Calculated properties

r2SCAN gives LaFeSi2 (space group R-3m) a net magnetic moment μ of 0.0 μB/atom. r2SCAN gives SrCaNi4 (space group F-43m) a net magnetic moment μ of 0.1 μB/atom. r2SCAN+U+rVV10 gives molybdenum pentafluoride (MoF5) (space group C2/c) a net magnetic moment μ of 0.2 μB/atom. r2SCAN predicts that Ca2FeSi2 (space group C2/m) has a net magnetic moment μ of 0.0 μB/atom. r2SCAN+rVV10 gives Li2CaUTe4 (space group P2/m) a net magnetic moment μ of 0.0 μB/atom. Experiment gives MnGe (cubic B20 (FeSi type), P213) a saturation moment per atom of 1 μB (ceramic, high-field magnetisation). r2SCAN predicts that manganese monogermanide (MnGe) (space group C2/m) has a net magnetic moment μ of 0.0 μB/atom. r2SCAN predicts that Ba2LaAu (space group P4mm) has a net magnetic moment μ of 0.2 μB/atom. r2SCAN+U gives LiFeV(P2O7)2 (space group P1) a net magnetic moment μ of 0.3 μB/atom. r2SCAN predicts that CdAm6Si2S14 (space group P3) has a net magnetic moment μ of 1.6 μB/atom. r2SCAN gives LaFe4Sn6 (space group I-42m) a net magnetic moment μ of 0.9 μB/atom. r2SCAN predicts that FeRh4In3 (space group P4/mmm) has a net magnetic moment μ of 0.0 μB/atom. r2SCAN gives La5Ir2Cu (space group I4/mcm) a net magnetic moment μ of 0.1 μB/atom.